| compound | symmetry | case | method | remark | result | experiment |
|---|---|---|---|---|---|---|
| ordered Ga0.25Al0.75P | P-43m, #215 | - | TASK | - | theoretical band gap 2.43 eV | - |
| BiIn4Te3 | I4/mmm | - | the Boltzmann equation for a metal (on r2SCAN's electron-phonon coupling, with PBEsol's spin-orbit correction) | - | electronic mean free path ℓ at T = 300 K from r²SCAN, with any spin–orbit coupling correction included 6.5 nm; intrinsic (phonon-limited) resistivity ρ at 300 K 24.67 micro-ohm cm; electrical resistivity of a square nanowire 8 nm wide at 300 K (r2SCAN, with any SOC correction) 34.6 micro-ohm cm; electron transport relaxation time τtr at 300 K (Drude model, r2SCAN, incl. any SOC correction) 6.3 fs; ρ_max/ρ_min over directions (r2SCAN, SOC-corrected where applicable) 1.19; r2SCAN electron-phonon resistivity at 300 K in the lowest-resistivity direction, including any SOC correction 23.35 micro-ohm cm | - |
| Hg1 Mg1 P4 Si2 | I-4, #82 | temperature: 900, phases: crystal | DFT (r2SCAN) | - | DFT-MD volume of the crystalline solid at 900 K 21.41 Å3/atom | - |
| Se3 Y1 | Cmcm, #63 | - | rev-vdW-DF2 | - | E_form -1.27 eV per atom | - |
| ScV2O4 | I41/amd | - | r2SCAN+U | - | mass density 4.41 g cm⁻³; decomposition energy (negative if stable) 27 meV per atom; electronic density of states at the Fermi level N(EF) 0.14 per eV per atom | - |
| Bi1 O4 Sc1 | P2/c, #13 | - | hybrid DFT (HSE06) | - | ω_max(Γ) in HSE06 without LO-TO splitting 700 cm^-1; IR intensity of the strongest mode (HSE06) 984 km/mol per formula unit; total IR intensity per unit volume (HSE06) 80.19 km/mol per Å³; HSE06 IR intensity ratio I_max/ΣI 16 % | - |
| RbGd2CuS4 | Cmcm | - | DFT (r2SCAN) | - | maximum on-site magnetic moment 6.95 μ_B; magnetic polarization J 0.00 T; min(E_non-FM) − EFM -4 meV per magnetic atom | - |
| α-PbO2-type SnO2 | Pbcn | - | r2SCANh | - | theoretical band gap 3.09 eV | SnO2 (Pbcn): band gap 3.74 eV (film, optical transmission) |
| ordered Ta0.5Nb0.5O2 | C2/m, #12 | - | hybrid DFT (HSE06) | - | electronic contribution to the dielectric constant 6.37; lowest zone-centre optical mode frequency 102 cm^-1; maximum phonon frequency ω_max at Γ (with NAC) 988 cm^-1 | - |
| Ho2O3 (holmium sesquioxide) | Ia-3, #206 | - | DFT (r2SCAN) | 4f moments left out | magnetic moment 0.00 Bohr magnetons per atom | - |
| O8 Si1 Ti3 | P-43m, #215 | temperature: 300 | Boltzmann equation in the hybrid HSE06 | - | average lattice thermal conductivity at 300 K from the Boltzmann transport equation (HSE06) 3.51 W/m-K; smallest principal value of the HSE06 BTE lattice thermal conductivity tensor at 300 K 3.51 W/m-K; κph anisotropy ratio (max/min, 300 K, HSE06-BTE) 1.00; average phonon linewidth-to-frequency ratio at 300 K from the Boltzmann transport equation with HSE06 5.14 %; wave-like tunneling fraction of κL at 300 K from the Boltzmann transport equation with HSE06 29.91 % | - |
| Fe8 Ir1 | R-3, #148 | - | DFT (r2SCAN) | - | intermediate principal plasma energy normalized to the largest 0.95; solar absorption efficiency of a flat surface 39 %; light transmittance τv of a layer of thickness 10 nm under daylight illumination 23 %; −Re(ε)/Im(ε) at a wavelength of 633 nm 0.16; reflectance at 633 nm 58 %; difference in %R between polarizations (λ = 633 nm) 0 points | - |
| Fe1 Mg1 O4 | Cmcm, #63 | - | Boltzmann equation in r2SCAN | - | fractional contribution of intermode tunnelling to κph at T = 300 K from the phonon Boltzmann equation in r2SCAN 3.74 %; mean phonon Γ/ω at 300 K (r2SCAN BTE) 1.71 % | - |
| Hg2 Se3 Zn1(130) | Imm2, #44 | - | r2SCAN+rVV10 | - | surface energy 0.37 J m-2 | - |
| Y3HgTe2 | Immm | - | r2SCAN+rVV10 | - | magnetic moment 0.00 Bohr magnetons per atom | - |
| B2 Fe1 Ir5 Mg2 | P4/mbm, #127 | - | DFT (r2SCAN) | - | mean atomic volume 12.8 Å3/atom | - |
| ordered Hg0.25Zn0.75Se | Pmn21, #31 | temperature: 300, mass of: Hg, mass: 65.4 | Boltzmann equation in r2SCAN+rVV10, with Hg's mass set to 65.4 | - | relative coherence contribution to the lattice thermal conductivity at 300 K (BTE, r2SCAN, one element's mass changed) 4.01 %; four-phonon contribution to the total scattering rate of heat-carrying phonons at 300 K with one element's mass modified (BTE, r2SCAN) 24.5 %; Λ50 at 300 K (phonon BTE, r2SCAN, mass of one element changed) 86.6 nm; κph,a (300 K, r2SCAN BTE, modified mass for one atomic species) 4.58 W/m-K; phonon thermal conductivity along the b axis at T = 300 K from r²SCAN Boltzmann transport calculations with the mass of one atomic species modified 4.42 W/m-K; lattice thermal conductivity along the c axis at 300 K (BTE, r2SCAN, one element's mass modified) 4.81 W/m-K | - |
| Be2 Pt1 Ta2(301) | P4/mbm, #127 | - | DFT (r2SCAN) | - | surface energy 3.17 J m-2 | - |
| Ag3 Li1 O4 | Cmmm, #65 | - | DFT (r2SCAN) | - | mean atomic volume 13.2 Å3/atom | - |
| C14 TiZn2 | P63/mmc | (0001) surface | DFT (r2SCAN) | - | surface energy 1.76 J m-2 | - |
| Ag1 Bi1 Pd3(112) | P21/m, #11 | - | r2SCAN+rVV10 | - | vacuum work function 4.61 eV | - |
| B1 Cu3 Se4 | I-42m, #121 | - | DFT (r2SCAN) | - | E_form -0.23 eV per atom | - |
| GaCl2 (digallium tetrachloride) | Pnna, #52 | - | phonons at Γ and the response to a field (r2SCAN+rVV10) | - | static dielectric constant used in AMSET 17.7; effective polar-mode energy Epo 16 meV | - |
| Cu1 Nb1 Ti1 | P4/nmm, #129 | - | DFT (r2SCAN) | - | average interband ε2 from 800 to 2500 nm 38.3; ⟨σ_abs⟩/V over the 700–1350 nm band for a small sphere in H₂O 3.8 μm² per μm³; ⟨σ_abs⟩/V over the 400–700 nm band for a small sphere in H₂O 12.7 μm² per μm³ | - |